With DFT (r2SCAN), we obtain for PtAl (space group R-3m) an average volume per atom of 14.8 Å³/atom.

Calculations on tetragonal Cu₃MnTi₄ (space group P4/mmm) with DFT (LDA) (remark: doubtful) yield an average volume per atom of 13.2 Å³/atom.

With PET-OMat-S (machine-learned potential), we obtain for monoclinic Ni₂Cu₃Mo₅ (space group Cm) (P = 10 GPa) an average volume per atom of 13.1 Å³/atom.

Calculations on monoclinic Cd₂Si₂PAs₃ (space group Cm) (ordering with P1 symmetry, 50% of pairs unlike) with PET-OMat-S (machine-learned potential) yield an average volume per atom of 24.4 Å³/atom.

Calculations on cubic MoRb₄S₄ (space group P4̄3m) with AM05 yield an average volume per atom of 33.8 Å³/atom.

With DFT (PBEsol), we obtain for rhombohedral Fe₃Zn₂Ge (space group R3̄m) (ferromagnetic alignment) an average volume per atom of 12.8 Å³/atom.

With DFT (r2SCAN), we obtain for rhombohedral AlBAs₂ (space group R3m) an average volume per atom of 18.2 Å³/atom.

With SOGGA, we obtain for cubic Ir₂FeCd (space group Fm3̄m) an average volume per atom of 14.6 Å³/atom.

With DFT (PBEsol), we obtain for orthorhombic Sn₃Cu₂Ni₂ (space group Amm2) an average volume per atom of 16.5 Å³/atom.

With DFT (PBEsol), we obtain for Al4PAsSb2 (space group Cm) (+1.5% uniaxial strain along [001]) an average volume per atom of 25.4 Å³/atom.

With DFT (PBEsol), we obtain for trigonal Fe₂NbBa₃S₉ (space group P3̄m1) an average volume per atom of 20.7 Å³/atom.

With r²SCAN+SOC, we obtain for tetragonal MgCu₂Au (space group I4̄m2) an average volume per atom of 14.3 Å³/atom.

With DFT (r2SCAN), we obtain for tetragonal Zn₂Ag₃F₇ (space group I4/mmm) (P = 16 GPa) an average volume per atom of 11.6 Å³/atom.

With PET-MAD-S 1.6 (machine-learned potential), we obtain for tetragonal In₅Cu (space group P4/mmm) (biaxial ε∥ = -3%, (100) plane) an average volume per atom of 22.6 Å³/atom.

Experiment gives AgGaSe2 (I-42d) a volume of 24.42 Å³/atom (diffraction). With PET-OMat-S (machine-learned potential), we obtain for AgGaSe2 (space group Pmn21) an average volume per atom of 26.3 Å³/atom.

With r²SCAN+rVV10, we obtain for RhTeBr (space group P3m1) an average volume per atom of 25.2 Å³/atom.

With hybrid DFT (HSE06), we obtain for trigonal Cs₆OSe₂ (space group P3̄m1) an average volume per atom of 39.3 Å³/atom.

With DFT (r2SCAN), we obtain for rhombohedral In₇PAs₄Sb₂ (space group R3m) an average volume per atom of 30.0 Å³/atom.

Calculations on rhombohedral Al₃GaBAs₅ (space group R3m) with DFT (r2SCAN) yield an average volume per atom of 21.1 Å³/atom.

In experiments on unstrained CuGaO2 (R-3m), the volume is 11.32 Å³/atom (diffraction). Calculations on delafossite copper gallium oxide (uniaxial strain ε = +0.75% along [112̄0]) with hybrid DFT (HSE06) yield an average volume per atom of 11.1 Å³/atom.

With hybrid DFT (HSE06), we obtain for monoclinic Sr₅N₂Se₂ (space group C2/m) (P = 8 GPa) an average volume per atom of 23.1 Å³/atom.

With PET-OMat-S (machine-learned potential), we obtain for cubic VLiNa₂H₆ (space group Fm3̄m) an average volume per atom of 10.4 Å³/atom.

With DFT (PBEsol), we obtain for tetragonal ZrAgP₂ (space group P4/nmm) an average volume per atom of 16.4 Å³/atom.

With hybrid DFT (HSE06), we obtain for monoclinic K₃BSb₂ (space group C2/c) an average volume per atom of 37.5 Å³/atom.

With PET-OMat-S (machine-learned potential), we obtain for Zn4SeSTe2 (space group C2) an average volume per atom of 25.5 Å³/atom.

Calculations on orthorhombic ZnHg₂MgTe₄ (space group Pmm2) with PET-OMat-S (machine-learned potential) yield an average volume per atom of 34.3 Å³/atom.

With DFT (r2SCAN), we obtain for antifluorite magnesium germanide (space group Fm3̄m) an average volume per atom of 21.4 Å³/atom.

Calculations on monoclinic Nb₂CrHfC₄ (space group C2/m) (spins antiparallel between neighbouring (110) planes) with DFT (PBEsol) yield an average volume per atom of 10.7 Å³/atom.

With rev-vdW-DF2, we obtain for monoclinic MoNb₂Te₆ (space group C2/m) an average volume per atom of 26.5 Å³/atom.

Calculations on trigonal Pd₂AsTe₃ (space group P3̄m1) with rev-vdW-DF2 yield an average volume per atom of 24.2 Å³/atom.

Calculations on tetragonal AuNi₆Pt (space group P4/mmm) (biaxial ε∥ = -2.25%, (001) plane) with EAM (force field) yield an average volume per atom of 11.7 Å³/atom.

With rev-vdW-DF2, we obtain for orthorhombic molybdenum trisulfide (space group Pnma) (biaxial ε∥ = +2.4%, (001) plane) an average volume per atom of 24.5 Å³/atom.